DFT results

- AgAlClBr3 (space group P1): r2SCAN (remark: doubtful) hole effective mass (harmonic mean over directions) 2.263 m₀
- strontium titanate (space group I4/m): PBEsol electron band mass 1.83 m₀; vs observed: SrTiO3 (Pm-3m): electron mass 1.5 mₑ (a cyclotron mass, at a low temperature, by quantum oscillations, on electron-doped single crystals)
- rubidium germanium chloride (space group R-3): PET-OMat-S (machine-learned potential) K0 4 GPa
- NaLi2Rh3Se6 (space group R-3): SCAN0 theoretical energy gap 2.34 eV
- HfTi5Ga2O2 (space group Amm2): PBEsol cell volume per atom 13.6 A^3/atom
- MgIn2HfO6 (space group R-3), cell parameters taken from MgLa2HfO6: PBEsol theoretical energy gap 1.74 eV
- Mn2Ga3 (space group P-3m1), ferromagnetically ordered: BEEF-vdW mean density of states in a window of roughly ±0.4 eV centred on EF 0.728 states/eV per atom, spin polarization near EF 10.51 %, largest local magnetic moment (spin contribution) 1.855 μB
- chlorine (space group Cmce), under 6 GPa: rev-vdW-DF2 theoretical Eg (direct) 1.992 eV
- In2AlGa5P6Bi2 (space group Pm): LDA (remark: doubtful: it includes the strain energy of another functional's geometry) ΔEf -0.16 eV per atom
- LiBiOSe (space group P4/nmm): SevenNet-l3i5 (machine-learned potential) GH 24.36 GPa, Young's modulus (Voigt–Reuss–Hill average) 65.54 GPa, C11 133.7 GPa, C12 64.61 GPa, C13 47.34 GPa, C33 79.22 GPa
- Ag3TlTiS4 (space group P-43m): BEEF-vdW K0 29 GPa
- CuO2F (space group C2221): PBEsol+DMFT largest lasting magnetic moment of any d shell in the paramagnetic regime 0.091 μB, max. instantaneous d moment 0.915 μB, quasiparticle mass enhancement 1/Z 1.461
- Hg4ZnSeTe4 (space group R3m): Stillinger-Weber (force field) (remark: without LO-TO splitting) highest optical phonon frequency at Γ 264 cm⁻¹
- PbCu2O2 (space group I41/amd): MACE-MPA-0 (machine-learned potential) cell volume per atom 15.4 A^3/atom; vs observed: PbCu2O2 (C2/c): volume 15.08 Å³/atom (diffraction)
- silicon carbide (space group P3m1), +1.5% [11-20]/[0001] shear strain: HSE06 theoretical Eg (direct) 3.853 eV, median optical excitation energy 8.884 eV, energy relative to the unstrained structure 1.251 meV atom⁻¹, shear component of the stress tensor 2.603 GPa; vs observed: unstrained SiC (3C, F-43m): smallest direct gap 6.0 eV (298 K)
- monoclinic AgCNS, +6.75% [100]/[010] shear strain: evGW0@r²SCAN theoretical Eg (direct) 4.196 eV
- Ag2In2STe3 (space group C2), under 6 GPa: PBEsol cell volume per atom 26.3 A^3/atom
- Co2Pd2Cu (space group I4mm): HSE06 theoretical energy gap 0.00 eV
- NaLiMnS2 (space group Cm): PBEsol K0 40 GPa
- CsZn2I5 (space group C2): LDA (remark: doubtful: it includes the strain energy of another functional's geometry) ΔEf -1.09 eV per atom
- NiAs-type IrSn, under 3 GPa: MACE-MPA-0 (machine-learned potential) cell volume per atom 19.6 A^3/atom; vs observed: IrSn (P63/mmc) at ambient pressure: volume 19.05 Å³/atom (diffraction)
- Sc4Ru3Pd (space group Cmmm): PET-OMat-S (machine-learned potential) (remark: without LO-TO splitting) highest optical phonon frequency at Γ 301 cm⁻¹
- Mo3MnIr4 (space group Cmmm), cell parameters taken from V3MnIr4: PBEsol total magnetic moment per atom 0.16 μB/atom
- Pb4Ga4GeS12 (space group P-421c), (001)-plane biaxial strain: +3.6%, cell clamped out of plane: r2SCAN (remark: without LO-TO splitting) highest optical phonon frequency at Γ 380 cm⁻¹
- Sc2CoGaGe (space group C2/m), cell parameters taken from Sc2CoSiGe: LDA mean density of states in a window of roughly ±0.2 eV centred on EF 0.699 states/eV per atom
- Pb7S5Se2 (space group C2/m): LDA (remark: doubtful: it includes the strain energy of another functional's geometry) ΔEf -0.55 eV per atom
- Cd2Al2Se3Te2 (space group P-3m1), -3% biaxial strain in the (0001) plane: HSE06+D3 theoretical Eg (direct) 1.772 eV, energy relative to the unstrained structure 16.71 meV atom⁻¹, average of the two in-plane principal stresses (tension taken as positive) -3.288 GPa
- CrIrTe (space group Cmcm), under 2 GPa: rVV10 R(589 nm) 58.50 %, RI at 589 nm 4.777, extinction coefficient k at 589 nm 3.559, RI at 193 nm 1.451, extinction coefficient k at 193 nm 2.022
- lanthanum gadolinium oxide (space group P2/c): r2SCAN theoretical energy gap 4.14 eV
- NaAlS2 (space group P-3m1): DD-r²SCANH theoretical energy gap 4.36 eV
- barium carbide (space group C2/c): PET-OMat-S (machine-learned potential) cell volume per atom 23.9 A^3/atom
- Nb4RhCu (space group Cmmm): PBEsol theoretical energy gap 0.00 eV